PBE gives the (001) surface plane of Co (Fm-3m) (thickness t = 5.3 Å) a WF of 4.71 eV. Experimentally, Co (fcc, Fm-3m) has a work function of 5 eV.
PET-MAD-S 1.6 (machine-learned potential) predicts that Ta1 Te4 (P4/mcc) has a cell volume per atom of 30.3 Å³/atom. Experiment gives Ta1 Te4 (P4cc) a volume of 28.89 Å³/atom (diffraction).
HSE06@PBE predicts that a two-dimensional structure of Bi1 Sb1 Te3 (C2/m) (1-layer) has a theoretical band-gap energy of 1.26 eV.
PBE predicts that neutral interstitial N in wurtzite GaN (36-atom supercell) has a total spin moment m_s of the cell of 1 μ_B and a maximum site-projected spin moment of 0.288 μ_B.
PBEsol gives the (010) surface of Zn2CdHg3Te6 (Cm) (13.4 Å film) an EA of 4.16 eV.
PBE gives TiB (Pnma) a cell volume per atom of 10.7 Å³/atom. Measurements on TiB (Pnma) find a volume of 10.67 Å³/atom (diffraction).
r²SCAN gives a (100)-oriented slab of Mn1 O2 (film thickness ~9 Å) (remark: not the ground state) an EA of 6.81 eV.
LDA gives the (001) surface plane of Ga1 Li1 O2 (P41212) (thickness t = 9.6 Å) an ionization energy of 6.66 eV.
LDA gives the (001) surface plane of Hf1 O4 Zr1 (P21/c) (thickness t = 8.1 Å) an EA of 3.47 eV.
PBE predicts that As1 Nb1 P1 Ta1 (Pc) has a lowest ω_opt(Γ) (< 0 if imaginary) of 115.1 cm⁻¹.
PBE gives the (110) surface plane of rutile MgF2 (P42/mnm) (thickness t = 13.1 Å) (remark: doubtful: it includes the strain energy of another functional's geometry) a surface energy γ of 0.56 J/m^2.
r²SCAN gives a (001)-oriented slab of Mo5 W2 (≈10-Å-thick layer, film plane {411} in the underlying cubic frame, outermost Mo exchanged for Ru) a WF of 4.22 eV.
LDA gives the (001) surface plane of rock-salt ZrN (Fm-3m) (thickness t = 13.7 Å) a WF of 2.73 eV. As measured, ZrN (Fm-3m) has a work function of 3.9 eV.
PET-OMAD-S (machine-learned potential) predicts that a neutral N interstitial in Ag (Fm-3m) (27-atom cell, from the pure elements) has a defect formation energy of 3.23 eV.
PW91 predicts that the (11-20) surface plane of C1 N1 Nb2 (P3m1) (thickness t = 9.8 Å) (remark: doubtful: it includes the strain energy of another functional's geometry) has a surface energy γ of 1.46 J/m^2.
PBE predicts that Cd1 S4 Zn3 (P-43m) has a cell volume per atom of 21.6 Å³/atom.
r²SCAN gives the (001) surface plane of α-Sr2VO4 (I4/mmm) (thickness t = 6.3 Å) a magnetic moment of 0.14 μB per atom.
rVV10 gives a two-dimensional structure of Te2 W1 (R3m) (4L) a cleavage energy E_cl of 0.46 J/m^2.
PBEsol gives Al1 C1 Hf3 (Cmcm) a cell volume per atom of 17.0 Å³/atom.
AM05 gives the (110) surface plane of α-MoSi2 (I4/mmm) (thickness t = 4.6 Å) (remark: doubtful: it includes the strain energy of another functional's geometry) a surface energy γ of 2.39 J/m^2.
LAK predicts that neutral interstitial P in Ga4 P1 Sb3 (Amm2) (supercell size: 32 atoms, reference: pure elements) (remark: doubtful: it includes the strain energy of another functional's geometry) has a defect formation energy of 2.37 eV.
PBEsol gives a F atom occupying an O lattice site in rutile VO2 (P42/mnm) (with 6.25% fluorine) an electronic DOS in a window of about ±0.4 eV centered on the Fermi energy of 0.500 states/eV per atom, a degree of spin polarisation around E_F of 71.48 %, a total spin moment m_s of the cell of 8.93 μ_B and a maximum site-projected spin moment of 0.930 μ_B.
r²SCAN+D3(BJ)-ATM predicts that A-type Y2O3 has a cell volume per atom of 13.4 Å³/atom. In the lab, Y2O3 (Ia-3) shows a volume of 15.07 Å³/atom (298 K, diffraction).
PBEsol predicts that La3 O6 Y1 (P3m1) has a theoretical maximum gap around the Fermi energy of 3.844 eV and a theoretical E_LUMO − E_HOMO of 3.844 eV.